Simulation summary

formula; symmetry; case; functional; remark; result; expt.
TiMoN2; P-3m1; (10-10) surface, 4.9 Å film; SevenNet-l3i5 (machine-learned potential); -; surface energy per unit area 1.07 J/m^2; -
Ni2Cu3Au3; P2/m; -; PET-OMat-S (machine-learned potential); -; "transverse elastic wave velocity in the polycrystal 1.797 km s⁻¹; elastic-constant Debye temperature TD 251.1 K"; -
Sr3MgSe4; Pm-3m; -; rev-vdW-DF2; -; electron effective mass 0.11 mₑ; -
HfPdSi(001) surface; Pnma; 11.3 Å thick film; DFT (PBEsol); -; "average distance from each atom to its closest neighbor 2.547 angstrom; extent of the slab's atomic coordinates along the surface normal 9.865 angstrom; minimum atomic pair distance r_min 2.437 angstrom"; -
cubic zinc indium sulfide; Fd-3m; neutral S monovacancy, 28-atom supercell, elemental reference states; DFT (PBE); -; E_form 2.16 eV; -
wurtzite gallium arsenide; -; -; DFT (PBEsol); -; "cell length a 3.992 angstrom; lattice constant c 6.570 angstrom; theoretical density 5.298 g/cm3; average distance from each atom to its closest neighbor 2.449 angstrom; mean Ga–neighbor distance (4 nearest neighbors) 2.451 angstrom"; "a = 3.989, c = 6.564 Å (powder); GaAs (zincblende, F-43m): density = 5.32 g/cm³ (300 K)"
ordered Sn0.5Ge0.5Se0.5Te0.5; Pmc2_1; -; DFT (PBEsol); -; calculated energy gap 0.42 eV; -
ordered MoS1.5Se0.5; P3m1; neutral Se monovacancy, 24-atom supercell, elemental reference states; SCAN; doubtful: it includes the strain energy of another functional's geometry; E_form 2.44 eV; -
ZnGeS3; -; two-dimensional crystal; DFT-LDA; doubtful; work function φ 6.69 eV; -
Ta2V3Mn; R-3m; -; DFT (PBEsol); -; "cell length a 4.972 angstrom; lattice constant c 11.89 angstrom"; -
MnZn4Se5(11-20) surface; R3m; 4.1 Å thick film; AM05; -; largest local spin magnetic moment μ_spin 4.657 μB; -
PdPt3Se8; R-3; -; DFT (PBE); -; density of states within about 0.4 eV of the Fermi energy 0.593 states/eV per atom; -